First-principles data

| Compound | Symmetry | experimental value | Theory | Result |
|---|---|---|---|---|
| LuCo3 | #166 | - | B3LYP | μ_spin(Lu) 0.31 μB; μ_spin(Co) 1.93 μB |
| Lu | P63/mmc | - | vdW-DF-cx | μ_spin(Lu) 0.00 μB |
| cubic Laves phase LuFe2 | - | ordered moment = 1.67 μB (for Fe, polarized neutron scattering) | HSE06 | μ_spin(Lu) 0.54 μB; μ_spin(Fe) 3.02 μB |